{"formula": "Zn3Au3Rb2", "sg": "P3m1", "xc": "r²SCAN+rVV10", "heat of formation [eV atom⁻¹]": -0.2}
{"formula": "Sc4S5", "sg": "I4/m", "xc": "r2SCAN meta-GGA", "energy width ΔE of the transparent range above the lowest plasmon resonance [eV]": 0.00, "width of the hyperbolic energy window [eV]": 0.00, "metric chroma (C*)": 23, "L* colour parameter": 38, "a* value": 2, "b*": -23}
{"formula": "Pb2SeBr2", "sg": "P-3m1", "case": "carriers: electrons", "xc": "a model fitted to full electron-phonon transport (PBEsol, on bands fitted to HSE06's, with spin-orbit coupling)", "optimal orientation-averaged n-type S²σ from a model fitted to full e-ph matrix elements [μW/(cm K²)]": 3.3}
{"formula": "BeP2O6", "sg": "C2/m", "xc": "r²SCAN+rVV10", "volume [Å3/atom]": 15, "experiment": "BeP2O6 (P21/c): volume 11.51 Å³/atom (diffraction)"}
{"formula": "KNa(IO3)2", "sg": "R3", "xc": "r2SCAN meta-GGA", "high-frequency dielectric constant": 3.19, "wavenumber of the lowest optical phonon at the Γ point [cm-1]": 65, "highest Γ-point phonon frequency including LO–TO splitting [cm-1]": 818, "mean polar phonon frequency [cm-1]": 99}
{"formula": "Na2LiBr3", "sg": "P-3m1", "xc": "r²SCAN, fully quasi-harmonic", "mean linear thermal expansion coefficient at 300 K within the full quasi-harmonic approximation (r2SCAN) [ppm/°C]": 72.6}
{"formula": "AgSb2Se3Br", "sg": "P2_1/m", "xc": "r²SCAN+rVV10", "volume [Å3/atom]": 26}
{"formula": "BeB2", "sg": "P6_3/mmc", "xc": "r2SCAN meta-GGA", "volume [Å3/atom]": 6}
{"formula": "LaIrSi3", "sg": "I4mm", "xc": "r2SCAN meta-GGA", "ρph(300 K) along the best-conducting direction (r2SCAN) [μΩ·cm]": 25.40, "r2SCAN electrical resistivity anisotropy ratio (max/min)": 1.1, "ρph(77 K) from Ziman's formula with r2SCAN [μΩ·cm]": 3.20, "temperature coefficient of the phonon-limited resistivity at 300 K [% per K]": 0.39, "Drude mean free time of electrons at 300 K from the r2SCAN functional [fs]": 10.9, "unscreened plasma frequency ωp from the r²SCAN functional [eV]": 4.07}
{"formula": "TaO2I", "sg": "Cmcm", "xc": "r²SCAN+D4", "remark": "or more", "heaviest principal electron mass [mₑ]": 50}
{"formula": "NbSeS2", "sg": "P21/m", "xc": "r²SCAN+rVV10", "decomposition energy (negative if stable) [meV/atom]": 30, "D(EF) [per eV per atom]": 0.30}
{"formula": "Rh2CaSi2", "sg": "I4/mmm", "xc": "r²SCAN, for the best-conducting or the mean polarisation", "remark": "above a zero of ε1 at 2.49 eV that is too damped to count", "lowest plasmon energy for the electric field along the most conductive direction or averaged over directions [eV]": 15.46}
{"formula": "AlPN2", "sg": "P21", "xc": "r2SCAN meta-GGA", "calculated minimum direct band gap [eV]": 2.74}
{"formula": "Bi3Ac2LaTe2", "sg": "I4/mmm", "xc": "phonons alone in PBEsol, at 300 K", "electron mean free path at 300 K [nm]": 11.7}
{"formula": "ordered LiBa0.5Sr0.5Sb", "sg": "P6_3/mmc", "xc": "r²SCAN+rVV10", "largest principal effective mass of holes [mₑ]": 1.59, "energy separation between the highest and second-highest valence bands at the VBM k-point [eV]": 0.25, "smallest splitting between the lowest and next conduction bands near the conduction band minimum [eV]": 0.00, "minimum VB1–VB2 splitting over states near the VBM [eV]": 0.17, "mean effective mass m* of the heavier charge carrier [mₑ]": 0.69, "electron vs. hole anisotropy contrast": 59.7}
{"formula": "SnPtZr", "sg": "F-43m", "xc": "PET-OMAD, quasi-harmonic to first order (on a structure that the potential relaxed and DFT didn't)", "orientationally averaged coefficient of linear thermal expansion α at 300 K from a machine-learned interatomic potential [ppm/°C]": 8.0, "MLIP-predicted mean CLTE, 300 K to 1000 K [ppm/°C]": 8.3, "mean Grüneisen constant at 300 K using a machine-learned force field": 1.73, "axial thermal expansivity along a at T = 300 K using a machine-learned force field [ppm/°C]": 8.0, "b-axis CTE at 300 K (ML potential) [ppm/°C]": 8.0, "thermal expansion coefficient along the c axis at 300 K from a machine-learned potential [ppm/°C]": 8.0}
{"formula": "ZnBaSe2", "sg": "Cmc2_1", "xc": "at 0 K, r²SCAN", "largest component of the clamped Pockels tensor [pm/V]": 3.85, "maximum clamped electro-optic figure of merit n³r [pm/V]": 57.0, "maximum clamped EO figure of merit n³r/εr (εr in the field direction) [pm/V]": 3.06}
{"formula": "scheelite-type PbWO4", "sg": "I41/a", "case": "temperature: 300", "xc": "Boltzmann equation in PET-MAD, on a structure that the potential relaxed and DFT didn't", "Tr(κL)/3 at 300 K (BTE, ML interatomic potential) [W/mK]": 1.35, "MLIP-BTE lattice thermal conductivity κL in the best-conducting direction at 300 K [W/mK]": 1.40, "LTC in the most thermally resistive direction at 300 K from the phonon Boltzmann equation with MLIP force constants [W/mK]": 1.24, "κL,max/κL,min at 300 K (MLIP, BTE)": 1.12, "mean lattice contribution to the thermal conductivity at 300 K with all elements monoisotopic (Boltzmann equation, machine-learnt potential) [W/mK]": 1.35, "mean ratio of phonon linewidth to phonon frequency at 300 K from the Boltzmann equation with MLIP force constants [%]": 5.2}
{"formula": "Pd3Ca2", "sg": "Immm", "xc": "r2SCAN meta-GGA", "calculated density [g/cc]": 6.33, "decomposition energy (negative if stable) [meV/atom]": 7, "atomisation energy per atom [eV atom⁻¹]": 3.98, "D(EF) [per eV per atom]": 0.31}
{"formula": "Zr2BCl2", "sg": "P-3m1", "xc": "optB86b-vdW", "calculated density [g/cc]": 4.58, "decomposition energy (negative if stable) [meV/atom]": -60, "D(EF) [per eV per atom]": 0.24}
{"formula": "Nb3SbS6", "sg": "Cm", "xc": "r2SCAN meta-GGA", "volume [Å3/atom]": 20}
{"formula": "AlTlO2", "sg": "I-42d", "xc": "r²SCAN+rVV10", "calculated density [g/cc]": 7.31, "decomposition energy (negative if stable) [meV/atom]": 19, "atomisation energy per atom [eV atom⁻¹]": 5.29}
{"formula": "Tl2Si4O9", "sg": "P63/m", "xc": "r2SCAN meta-GGA", "volume [Å3/atom]": 13}
{"formula": "Sn4CaLi4Te7", "sg": "P2_1/m", "xc": "HSE06 hybrid DFT", "calculated band gap Eg [eV]": 0.8}
{"formula": "BaTiAs2O8", "sg": "C2/m", "xc": "r²SCAN with independent particles and HSE06's gap, at 589 nm", "optical birefringence at λ = 589 nm (provided ħω is below the direct bandgap)": 0.049, "refractive index at 589 nm (for photon energies below the direct gap)": 1.87}
{"formula": "SrLi4P2", "sg": "R-3m", "xc": "r2SCAN meta-GGA", "electron effective mass [mₑ]": 0.46}
{"formula": "AlInHgS4", "sg": "I-4", "xc": "an optimally tuned hybrid (PBE-based)", "tuned short-range Fock exchange fraction α [%]": 30.4, "Wannier spread Ω of the orbital used for tuning [Å²]": 1.95}
{"formula": "YO2H2Br", "sg": "P2_1/m", "xc": "r²SCAN, averaged at 300 K", "mean hole effective mass mh* [mₑ]": 1.64}
{"formula": "Pb2CaCl6", "sg": "Immm", "xc": "a fit to the RPA's screening (on r²SCAN's bands)", "screening wavenumber [Å⁻¹]": 1.24}
{"formula": "Al5Ti2Li", "sg": "P4/mmm", "xc": "r2SCAN meta-GGA", "heat of formation [eV atom⁻¹]": -0.4}
{"formula": "KH3TeO4", "sg": "Pna2_1", "xc": "a learned potential, on a structure that the potential relaxed and DFT didn't", "V_MLIP (MLIP-relaxed geometry, not DFT-relaxed) [Å3/atom]": 13.43, "MLFF formation energy E_form of the MLFF-optimised structure without DFT re-optimisation [eV atom⁻¹]": -1.303, "ΔE_MLIP vs. competing phases (MLIP-relaxed, not DFT-relaxed) [meV/atom]": 31}
{"formula": "ordered Te2I0.5Br0.5", "sg": "C2/m", "xc": "rev-vdW-DF2", "volume [Å3/atom]": 35}